DFT results

rock-salt PbSe in Fm-3m, at 2 GPa by hybrid DFT (HSE06) => volume 28.3 Å³/atom; vs expt.: PbSe (Fm-3m) at ambient pressure: volume 28.71 Å³/atom (diffraction)
CsRbHCl in R3m, +0.8% biaxial strain in the (0001) plane by hybrid DFT (HSE06) => volume 35.7 Å³/atom
cubic Gd3NSc in Pm-3m by MACE-MPA-0 (machine-learned potential) => volume 24.0 Å³/atom
orthorhombic MoTa5 in Cmmm by HISS => volume 17.6 Å³/atom
monoclinic CdSeTe2Zn2 in P2, +1.2% uniaxial strain along [010] by Stillinger-Weber (force field) (remark: doubtful: it relaxed to a cell whose proportions differ from the given one's by over 8%) => volume 26.5 Å³/atom
monoclinic ordered In0.5Ga0.5P0.5Sb0.25As0.25 in P2 by hybrid DFT (HSE06) => volume 25.7 Å³/atom
orthorhombic K2Pt3Se4 in Fmmm by PET-OMat-S (machine-learned potential) => volume 27.6 Å³/atom
trigonal ordered In0.5Ga0.5P0.5Sb0.5 in P3m1 by DFT (r2SCAN) => volume 27.4 Å³/atom
tetragonal As2B3Sb in I-4m2 by DFT (r2SCAN) => volume 15.1 Å³/atom
tetragonal Ca4KSb3 in P4/mmm by hybrid DFT (HSE06) => volume 40.7 Å³/atom
Cu6S2Se in I4/mmm by DFT-PBEsol => volume 14.5 Å³/atom
orthorhombic AuP3Si2 in Imm2 by DFT (r2SCAN) => volume 19.1 Å³/atom